PW91 predicts that tetragonal Sr<sub>2</sub>TiNbS<sub>6</sub> [P4/mmm] (remark: without LO-TO splitting) has a top zone-centre optical mode of 402 cm^-1.

SevenNet-0 (machine-learned potential) gives trigonal Hg<sub>2</sub>AsCl [P3m1] (remark: without LO-TO splitting) a top zone-centre optical mode of 176 cm^-1.

In experiments on Cr2S3 (R-3), the highest zone-centre phonon is 363.5 cm⁻¹ (powder, Raman). CHGNet 0.3.0 (machine-learned potential) predicts that rhombohedral dichromium trisulfide [R-3] (remark: without LO-TO splitting) has a top zone-centre optical mode of 295 cm^-1.

PET-MAD-S 1.6 (machine-learned potential) gives trigonal RbAgI<sub>2</sub> [P-3m1] (remark: without LO-TO splitting) a top zone-centre optical mode of 100 cm^-1.

DFT-PBEsol gives rhombohedral MgZnO<sub>2</sub> [R-3m] (-0.75% uniaxial strain along [0001]) (remark: without LO-TO splitting) a top zone-centre optical mode of 537 cm^-1.

EAM (force field) gives monoclinic Fe<sub>4</sub>CoPd [Pm] (remark: doubtful: it relaxed to a cell whose proportions differ from the given one's by over 8%; without LO-TO splitting) a top zone-centre optical mode of 309 cm^-1.

rVV10 predicts that rhombohedral GaAsP<sub>2</sub>Te<sub>6</sub> [R3] (remark: without LO-TO splitting) has a top zone-centre optical mode of 363 cm^-1.

DFT-PBEsol gives CdSO3 [P21/m] (remark: without LO-TO splitting) a top zone-centre optical mode of 932 cm^-1.

PET-MAD-S 1.6 (machine-learned potential) predicts that hexagonal AlCu [P-6m2] (remark: without LO-TO splitting) has a top zone-centre optical mode of 313 cm^-1.

DFT (LDA) gives trigonal Ge<sub>5</sub>Si<sub>3</sub> [P3m1] (+1.5% biaxial strain in the (0001) plane) (remark: without LO-TO splitting) a top zone-centre optical mode of 403 cm^-1.

DFT-PBE gives a sheet of WSSe (remark: without LO-TO splitting) a top zone-centre optical mode of 411 cm^-1.

DFT-PBE gives cubic Li<sub>2</sub>TaNbO<sub>6</sub> [Fm-3m] (remark: without LO-TO splitting) a top zone-centre optical mode of 953 cm^-1.

DFT (LDA) gives cubic SnPb<sub>3</sub>S<sub>4</sub> [Pm-3m] (on the lattice of SnPb3Se4) (remark: without LO-TO splitting) a top zone-centre optical mode of 111 cm^-1.

SevenNet-0 (machine-learned potential) predicts that HfNbO₆Pb₂ [Fm-3m, cubic] (remark: without LO-TO splitting) has a top zone-centre optical mode of 748 cm^-1.

SevenNet-l3i5 (machine-learned potential) gives cubic Li<sub>2</sub>AuGa [F-43m] (remark: without LO-TO splitting) a top zone-centre optical mode of 363 cm^-1.

MACE-MPA-0 (machine-learned potential) gives monoclinic YCu<sub>2</sub>InO<sub>4</sub> [C2/m] (remark: without LO-TO splitting) a top zone-centre optical mode of 623 cm^-1.

SevenNet-l3i5 (machine-learned potential) predicts that zinc-blende molybdenum mononitride (remark: without LO-TO splitting) has a top zone-centre optical mode of 390 cm^-1.

MACE-MPA-0 (machine-learned potential) gives tetragonal Pb<sub>2</sub>HfTaO<sub>6</sub> [P4/mmm] (remark: without LO-TO splitting) a top zone-centre optical mode of 612 cm^-1.

DFT-PBE predicts that cubic HfZr<sub>2</sub>Ga [Fm-3m] (remark: without LO-TO splitting) has a top zone-centre optical mode of 167 cm^-1.

GFN1-xTB (tight binding) gives Co3Ni5Si8 [Pm] (remark: without LO-TO splitting) a top zone-centre optical mode of 393 cm^-1.

DFT (LDA) gives CoPtGe2 [P21] (remark: without LO-TO splitting) a top zone-centre optical mode of 280 cm^-1.

DFT-PBEsol gives tetragonal Ga<sub>2</sub>PSb [P-4m2] (on the lattice of Ga2AsSb) (remark: without LO-TO splitting) a top zone-centre optical mode of 298 cm^-1.

Measurements on unstrained Ge (4-layer polytype, P63/mmc) find a highest zone-centre phonon of 299 cm⁻¹ (powder, Raman). Tersoff (force field) gives lonsdaleite germanium (+3% shear strain between [1-100] and [0001]) (remark: without LO-TO splitting) a top zone-centre optical mode of 336 cm^-1.

MACE-MPA-0 (machine-learned potential) gives monoclinic Sc<sub>2</sub>MgCdAl<sub>2</sub>O<sub>8</sub> [Pm] (remark: without LO-TO splitting) a top zone-centre optical mode of 672 cm^-1.